formula & space group & case & experiment & theory & remark & result \\
\hline
chalcopyrite zinc silicon arsenide & - & - & - & AMSET without the carriers' screening of phonons (r2SCAN's bands fitted to HSE06's, with spin-orbit coupling) & - & ratio of POP to total scattering rate for electrons in the pristine crystal at T = 600 K 90 %; ratio of the maximum n-type power factor along the best axis to the worst-axis power factor at the same carrier concentration (AMSET, 600 K) 1.2; maximum n-type power factor along the best axis at 600 K (AMSET) 76.8 μW/(cm K²); AMSET n-type conductivity at 600 K for n = 10¹⁹ cm⁻³ 201 S/cm; electron mobility at n = 10¹⁹ cm⁻³ and 600 K (AMSET) 125 cm² V⁻¹ s⁻¹ \\
Hf$_3$RhO & Cmcm & - & - & fully quasi-harmonic phonons in HSE06 (with r2SCAN's k-mesh correction) & - & directionally averaged coefficient of linear thermal expansion at 300 K from HSE06 within the full quasiharmonic approximation 11.6 ppm/K \\
CdGa$_4$Sb$_4$S & R3m & - & - & r²SCAN & - & high-frequency dielectric constant ε$_∞$ (r2SCAN) 12.70 \\
Zn2Si2AsP3 & C2 & - & - & HSE06 with spin-orbit coupling where it matters, at 300 K & - & HSE06 density-of-states hole mass m$_{dh}$ 0.46 m₀ \\
Ag$_4$Mn$_3$O$_8$ & R32 & - & - & HSE06 & - & calculated min. direct gap 2.08 eV; calculated E$_{gap}$ with SO coupling 2.06 eV \\
diniobium carbide & P-3m1 & - & Nb2C (phase not stated): linear thermal expansion coefficient = 7 10⁻⁶/K (285 to 463 K) & a learned potential, quasi-harmonic to first order, on a structure that the potential relaxed and DFT didn't & - & orientationally averaged coefficient of linear thermal expansion α at 300 K from a machine-learned interatomic potential 4.5 ppm/K; average coefficient of linear thermal expansion between 300 and 1000 K from a machine-learned interatomic potential 5.2 ppm/K; average Grüneisen parameter at 300 K from a machine-learning potential 1.37; α$_V$ K$_T$ (300 K, ML potential) 3.17 MPa/K; linear thermal expansion coefficient along the a axis at 300 K from a machine-learning potential 4.8 ppm/K; coefficient of thermal expansion in the b direction at 300 K calculated with a machine learning interatomic potential 4.8 ppm/K \\
Cu$_2$Ga$_2$TeS$_3$ & C2 & temperature: 300, mass of: Ga, mass: 27.0 & - & Boltzmann equation in r2SCAN, with Ga's mass set to 27 & - & coherence fraction κ$_C$/(κ$_P$ + κ$_C$) at 300 K from r2SCAN BTE calculations with one element's mass modified 1.92 %; 4-phonon to total scattering rate ratio τ$_{4ph}$⁻¹/τ$_{tot}$⁻¹ for heat-carrying modes with one element's mass rescaled (phonon BTE, r2SCAN, 300 K) 11.9 %; mean free path above which phonons carry half of the heat at 300 K (Boltzmann transport equation, r²SCAN, altered mass for one element) 208.4 nm; r2SCAN phonon thermal conductivity in the a direction at 300 K from Boltzmann transport theory with one element's mass artificially altered 7.34 W/m-K; κ$_L$ along b at 300 K (r2SCAN, phonon BTE, modified mass for one element) 5.64 W/m-K; phonon thermal conductivity in the c direction at 300 K from the BTE with r2SCAN force constants and one element assigned a different mass 6.98 W/m-K \\
HgCd$_4$Te$_5$ (130) surface & I-4 & - & - & r²SCAN & - & specific surface energy 0.3 J/m^2 \\
Ca5Sn2As6 & Pbam & - & - & r2SCAN+rVV10 & - & density 4.46 g/cm3; energy relative to the most stable decomposition products -17 meV/atom; cohesive energy E$_c$ 3.85 eV atom⁻¹ \\
OsAsP & P2/m & - & - & r2SCAN+rVV10 & - & V/N 16 Å^3/atom \\
Li$_3$Ti$_4$O$_8$ & R-3m & - & - & r²SCAN & - & V/N 10 Å^3/atom \\
SrAg$_2$GeS$_4$ & I222 & - & - & Boltzmann equation in r2SCAN & - & mean relative phonon linewidth at 300 K (r2SCAN) 9.5 % \\
CaMgS2 & R-3m & - & - & r2SCAN's bands fitted to HSE06's (with spin-orbit coupling) & - & E$_{CBM}$ − E$_{VBM}$ of the bands used (HSE06+SOC) 3.78 eV \\
Mg3ZnTe4 & P-43m & temperature: 900, bands: hse06, carriers: holes, doping: 19 & - & phonons at Γ and the response to a field (r2SCAN+rVV10) & - & static dielectric constant ε$_s$ (AMSET input) 8.0; effective POP energy 32 meV \\
Sr2FeAl3O8 & P21 & - & - & r²SCAN & - & density 3.72 g/cm3; energy relative to the most stable decomposition products 30 meV/atom; cohesive energy E$_c$ 5.99 eV atom⁻¹ \\
RbSnP & P6$_3$mc & - & - & a model fitted to full electron-phonon transport (PBEsol, on bands fitted to HSE06's, with spin-orbit coupling) & - & optimised power factor S²σ for hole doping (directional mean, model calibrated on full matrix elements) 9.8 μW/(cm K²) \\
Ti$_2$NbBi & P4/mmm & - & - & r2SCAN+rVV10, for the best-conducting or the mean polarisation & above a zero of ε1 at 0.58 eV that is too damped to count & energy ħω_pl of the lowest plasma resonance (highest-conductivity or mean polarisation) 17.68 eV \\
LuSi2 & Cmcm & - & LuSi2 (phase not stated): density = 7.8 g/cm³ (X-ray) & r²SCAN & - & density 6.87 g/cm3; energy relative to the most stable decomposition products 78 meV/atom; cohesive energy E$_c$ 5.03 eV atom⁻¹; density of states at the Fermi energy 0.37 per eV per atom \\
BiGeTe$_3$ (0001) surface & R-3 & - & - & r2SCAN+D4 & - & ionisation energy 5.2 eV \\
MgZr4N5 & I4/m & wavelength: 633, thickness: 10 & - & r²SCAN & - & reflectivity difference ΔR between polarisations at λ = 633 nm 18 points \\
monoclinic magnesium tungstate & - & - & - & r²SCAN & - & G-modulus 67 GPa; elastic modulus (E) 175 GPa \\
monazite-type calcium sulfate & - & - & CaSO4 (anhydrite): shear modulus = 29.3 GPa (single crystal, 298 K, isotropic aggregate value); CaSO4 (anhydrite, Cmcm): Young's modulus = 79 GPa & r²SCAN & - & G-modulus 38 GPa; elastic modulus (E) 97 GPa \\
Hf$_3$TiSn$_4$O$_{12}$ & Pm & - & - & r2SCAN with the gap of HSE06, with independent particles & - & n$_{max}$ at 633 nm 2.42 \\
SrZn$_2$O$_3$ & Pmn2$_1$ & - & - & r²SCAN & - & formation enthalpy -2.0 eV atom⁻¹ \\
Mg2SnGeP4 & I-4 & - & - & r²SCAN & - & phonon thermal conductivity κ$_{ph}$ in the direction where it is highest, from the Boltzmann equation with r2SCAN at 300 K 19.37 W/m-K; κ$_L$(isotopically pure)/κ$_L$(natural) − 1 (r2SCAN, 300 K) 5.7 % \\
ZnO & F-43m & - & band gap = 3.27 eV (zinc blende) & HSE06 & - & calculated energy band gap 2.4 eV \\
ScInTe$_3$ & R3m & temperature: 600, bands: hse06, carriers: electrons, doping: 19 & - & AMSET without the carriers' screening of phonons (r2SCAN's bands fitted to HSE06's, with spin-orbit coupling) & - & μ$_e$ (AMSET, 600 K) 30 cm² V⁻¹ s⁻¹; electron mobility μ$_e$ at 600 K along the second-highest-mobility axis (AMSET) 32 cm² V⁻¹ s⁻¹; ratio of POP to total scattering rate for electrons in the pristine crystal at T = 600 K 92 %; 1/τ$_{POP}$ (electrons, pure crystal, 600 K) 109.7 per ps; electron mobility at n = 10¹⁹ cm⁻³ and 600 K (AMSET) 27 cm² V⁻¹ s⁻¹; AMSET n-type conductivity at 600 K for n = 10¹⁹ cm⁻³ 43 S/cm \\
RaTa$_2$O$_6$ & Cmcm & - & - & r²SCAN & - & magnetization M 0.0 μ_B/atom \\
Cu2ZnSiTe4 & I-4 & temperature: 600, bands: hse06, carriers: electrons, doping: 19 & - & r2SCAN's bands fitted to HSE06's (with spin-orbit coupling) & - & E$_{CBM}$ − E$_{VBM}$ of the bands used (HSE06+SOC) 1.23 eV \\
K3As & P63/mmc & - & formation enthalpy = -190 kJ/mol, or -0.48 eV/atom (298 K, thermochemical tables) & HSE06+D3 & - & formation enthalpy -0.4 eV atom⁻¹ \\
Zn2GeSe4 & I-42m & - & - & full matrix elements in PBEsol, on HSE06's bands & - & mobility of electrons from a full-matrix-element calculation 380 cm² V⁻¹ s⁻¹; mobility of holes computed using the full matrix elements 37 cm² V⁻¹ s⁻¹ \\
Ga$_7$AlP$_8$ & F-43m & - & - & G0W0 from r2SCAN & - & G0W0 Fermi surface complexity factor for holes 2.6; m$_h$* (G0W0, lightest direction) 0.52 m₀; G0W0 hole effective mass along the heaviest direction 0.52 m₀; assured Fermi surface complexity factor for holes from G0W0 2.6; assured G0W0 hole DOS effective mass 0.98 m₀ \\